{"formula": "Mg3Cu5", "sg": "C222, No. 21", "xc": "DFT-PBEsol", "volume per atom [Å³/atom]": 13.9}
{"formula": "shandite-type Ni3Sn2S2", "sg": "R-3m, No. 166", "case": "at 5 GPa", "xc": "rev-vdW-DF2", "volume per atom [Å³/atom]": 16.1, "experimental value": "Ni3Sn2S2 (R-3m) at ambient pressure: volume 16.25 Å³/atom (diffraction)"}
{"formula": "W6ZnSiSe6", "sg": "P-6, No. 174", "case": "ε_[0001] = +0.75%, uniaxial", "xc": "PET-MAD-S 1.6 (machine-learned potential)", "volume per atom [Å³/atom]": 19.1}
{"formula": "CuLaTe2", "sg": "R-3m, No. 166", "xc": "DFT-PBEsol", "volume per atom [Å³/atom]": 27.6}